First-principles data

| Crystal | Symmetry | System | Theory | Mean atomic volume [Å³/atom] | expt. |
|---|---|---|---|---|---|
| graphite (C) | P63/mmc, no. 194 | -1% biaxial strain in the (0001) plane | rev-vdW-DF2 | 8.5 | unstrained C (P63/mmc): volume = 8.82 Å³/atom (diffraction) |
| Cs3TiF7 | P4/mbm | - | PBEsol | 19.5 | volume = 20.60 Å³/atom (diffraction) |
| Al2 B2 N3 P1 | P-6m2, no. 187 | - | r2SCAN+D3(BJ) | 13.1 | - |
| C4 Nb1 Ta3 | Pm-3m, no. 221 | +1.6% biaxial strain in the (001) plane | PBE | 11.5 | - |
| Cd2 Hg1 Se4 Zn1 | Cm, no. 8 | +2% biaxial strain in the (001) plane | PET-OMat-S (machine-learned potential) | 28.9 | - |
| WMoO6 | Pm | - | rev-vdW-DF2 | 12.7 | - |
| B2 SiRu | - | at 3 GPa | PBE | 12.6 | - |
| Hg3S2Te | P3m1 | - | PBEsol | 28.4 | - |
| 4H-SiC | P63mc | +1.5% biaxial strain in the (0001) plane | CHGNet 0.3.0 (machine-learned potential) | 10.7 | unstrained SiC (R3m): volume = 10.33 Å³/atom (diffraction) |
| Ge1 Si2 | P63/mmc, no. 194 | at 15 GPa | PBEsol | 13.9 | - |
| Ga2NSb | P3m1 | - | PET-OMAD-S (machine-learned potential) | 17.8 | - |
| Cu1 Sc1 Se4 Zn2 | I-42m, no. 121 | - | PBE | 24.1 | - |
| S1 Zr1 | P63/mmc, no. 194 | - | r2SCAN | 17.7 | S1 Zr1 (P4/nmm): volume = 19.88 Å³/atom (diffraction) |
| C1 N1 Nb1 Zr1 | R3m, no. 160 | - | PBEsol | 11.5 | - |
| Nb6 Zn7 | R-3m, no. 166 | -1.5% biaxial strain in the (0001) plane | SevenNet-0 (machine-learned potential) | 15.7 | - |
| Ge1 Si3 | Cm, no. 8 | -1.5% uniaxial strain along [100] | GFN1-xTB (tight binding) | 22.4 | - |